First-principles data

formula  space group  case  theory  result  experiment
CsCl-type TlCl  -  on the r2SCAN+rVV10 structure  B3LYP  theoretical band gap 3.24 eV  band gap 3.2 eV (single crystal, luminescence excitation spectra)
defect chalcopyrite Ga₂HgS₄  I4̄  -  HSEsol  theoretical least direct gap 2.66 eV  smallest direct gap 2.85 eV (single crystal, 300 K, approximate, onset of direct transitions, Schottky barrier photosensitivity spectrum)